Computed values

PBE0@PBE predicts that a sheet of Ga5InTe6 [Cm] (2L) has a computed energy band gap of 2.18 eV.

HSE06@PBE predicts that a sheet of ordered W0.5Mo0.5S2 [Pmmn] (3L) has a computed energy band gap of 1.58 eV. Experimentally, W0.5Mo0.5S2 (alloy, P63/mmc) has an optical gap of 1.87 eV (1 layer, reflectance contrast at room temperature).

PW91 predicts that a (100)-oriented IrNbSi surface [Pnma] (9.6 Å thin film) has a computed energy band gap of 0.00 eV.

PBE+D3(BJ) gives a sheet of ordered SnS1.5Se0.5 [Pmc21] (1-layer) a computed energy band gap of 1.07 eV.